Calculated properties

crystal; space group; system; functional; remark; result; expt.
Ca3VN3; Cmcm; (131) surface; r²SCAN; -; γ_surf 1.2 J m-2; -
cubic Ca₅B₃N₆; Im-3m, no. 229; -; Meep, on r²SCAN; -; "extinction ratio of the wire grid at 248 nm 19.9 dB; TM transmittance of the wire-grid polarizer at 248 nm 48 %"; -
trigonal RhAuSn₂; P-3m1, no. 164; -; r²SCAN; -; "transport spin polarisation Pt (negative for minority spin) 0.00 %; minimum directional plasma frequency 5.01 eV; maximum plasma frequency over all directions 7.69 eV; bulk resistivity times mean free path, ρ0λ 10.4 10⁻¹⁶ Ω m²; best-axis resistivity scaling figure of merit ρ0 × λ 8.4 10⁻¹⁶ Ω m²; ρ × λ (worst-case axis) 19.7 10⁻¹⁶ Ω m²"; -
trigonal La₂O₂Se (lanthanum oxyselenide); P-3m1, no. 164; temperature: 300; r²SCAN; -; phonon thermal conductivity along the c axis at room temperature from r2SCAN Boltzmann transport calculations 8.55 W/(m·K); -
tetragonal Li₂CdGeTe₄; I-42m, no. 121; -; r²SCAN; -; "mass density 4.72 g cm⁻³; formation energy with respect to competing phases 6 meV atom⁻¹; E_coh per atom 2.76 eV/atom"; -
tetragonal triiron boride; I-4, no. 82; -; r²SCAN; -; E_form -0.1 eV/atom; -
TlIn2GaTe4; I222; -; HSE06 with spin-orbit coupling where it matters, at 300 K; -; density of states effective mass for electrons mde with the HSE06 hybrid functional 0.74 m0; -
monoclinic HfS₃ (hafnium trisulfide); P2₁/m, no. 11; -; r²SCAN+D4; -; "BTE-calculated LTC along the a axis at room temperature using r2SCAN 11.09 W/(m·K); lattice contribution to the thermal conductivity along b at room temperature (Boltzmann transport, r2SCAN meta-GGA) 25.14 W/(m·K); phonon thermal conductivity along the c axis at room temperature from r2SCAN Boltzmann transport calculations 1.46 W/(m·K); four-phonon contribution to the total scattering rate of heat-carrying phonons at room temperature (BTE, r2SCAN) 8.4 %; phonon MFP at 50% of cumulative κL at room temperature from the Boltzmann transport equation with r2SCAN 107.4 nm; direction-averaged phonon thermal conductivity of the isotopically pure crystal at room temperature from the Boltzmann transport equation with r2SCAN 12.62 W/(m·K)"; -
rhombohedral Sc₂VCo₃; R-3m, no. 166; -; r²SCAN; -; incompressibility 162 GPa; -
rhombohedral NaTi₈O₁₃; R-3, no. 148; -; r²SCAN; -; E_form -3.1 eV/atom; -
orthorhombic Sc₃NS₃; Pnma, no. 62; -; HSE; -; E_form -2.0 eV/atom; -
spinel-type beryllium phosphorus nitride; -; -; HSE; -; magnetic moment 0.0 μ_B/atom; -
cubic ordered GaSb₀.₇₅As₀.₂₅; P-43m, no. 215; -; r²SCAN+rVV10; -; incompressibility 59 GPa; -
rhombohedral BiSbTe₂S; R3m, no. 160; -; HSE06+D3; -; magnetic moment 0.0 μ_B/atom; -
orthorhombic NbV₂C; Cmcm, no. 63; -; r²SCAN; -; mean atomic volume 12 Å³ per atom; -
langasite-type lanthanum gallogermanate; -; -; r²SCAN; -; "ε_inf 3.81; lowest zone-center optical phonon frequency -27 cm⁻¹; highest Γ-point phonon frequency including LO–TO splitting 772 cm⁻¹"; -
InI2; Pnna; -; r²SCANh; -; "theoretical minimum vertical gap between the valence and conduction bands 2.67 eV; theoretical band-gap energy (incl. SOC) 2.60 eV; mass density 4.55 g cm⁻³; formation energy with respect to competing phases -21 meV atom⁻¹"; density 4.71 g/cm³ (298 K)
α-magnesium sulphate; -; -; r²SCAN; -; band gap temperature coefficient near 300 K at fixed lattice (r2SCAN phonons) -0.919 meV/K; -
tetragonal VRu₄Ga₃; I4/mmm, no. 139; -; r²SCAN; -; E_form -0.4 eV/atom; -
HfZrSeS5; Pm; -; r²SCAN+D4; -; "mass density 4.91 g cm⁻³; formation energy with respect to competing phases 13 meV atom⁻¹"; -
tetragonal ZnBeTe₂; P-4m2, no. 115; -; HSEsol; -; "theoretical minimum vertical gap between the valence and conduction bands 2.68 eV; theoretical band-gap energy (incl. SOC) 2.08 eV; mass density 5.51 g cm⁻³; formation energy with respect to competing phases 22 meV atom⁻¹"; -
orthorhombic SrZnSe₂(111); Pmn2₁, no. 31; -; r²SCAN+rVV10; -; γ_surf 0.5 J m-2; -
tetragonal Nb₆MoRu(213); I4/mmm, no. 139; -; r²SCAN+rVV10; -; work function φ 3.9 eV; -
La2Mn2O3Se2; I4/mmm; -; r²SCAN; -; "max. atomic moment 3.92 μ_B; volume magnetization μ0M 0.00 T; E(lowest non-FM order) − E(FM) -172 meV per magnetic atom"; ordered moment 4.5 μB (tetragonal layered, for Mn, neutron powder diffraction)
orthorhombic ZrGe₂ (zirconium digermanide); Cmcm, no. 63; (130) surface; r²SCAN; -; work function φ 4.2 eV; -
cubic Co₉S₈ (nonacobalt octasulfide); Fm-3m, no. 225; -; r²SCAN; the magnetic order is undecided; "max. atomic moment 0.29 μ_B; volume magnetization μ0M 0.00 T; magnitude of the spin polarisation P at the Fermi energy 0.00 %; E(lowest non-FM order) − E(FM) 0.0 meV per magnetic atom"; -
trigonal Sr₆N₃ClF₂; P-3m1, no. 164; -; r²SCAN; -; "shear modulus 36 GPa; Young's modulus 89 GPa"; -
cubic FeCo₃; Pm-3m, no. 221; -; r²SCAN+DMFT at 600 K with a fixed double counting, paramagnetic, with an assumed rate for phonons; -; "ρ(T = 600 K) calculated within DMFT 35 μΩ-cm; thermoelectric power calculated within DMFT at 600 K 9.5 μV/K"; -
La4CoBi2; I4/mmm; -; r²SCAN+rVV10; -; mean atomic volume 32 Å³ per atom; -
tetragonal CdZnSn₂Sb₄; I-4, no. 82; -; r²SCAN+rVV10; -; mean atomic volume 33 Å³ per atom; -
tetragonal La₃BiO₂; I4/mmm, no. 139; -; r²SCAN; -; "bandwidth of hyperbolic dispersion 0.00 eV; metric chroma (C*) 16; CIE L* 59; a* (+ red, − green) -4; b* color value (+ yellow, − blue) -16; minimum plasma energy over polarizations 2.42 eV"; -
hexagonal TiMoN₂; P6₃/mmc, no. 194; -; HSE; -; mean atomic volume 10 Å³ per atom; -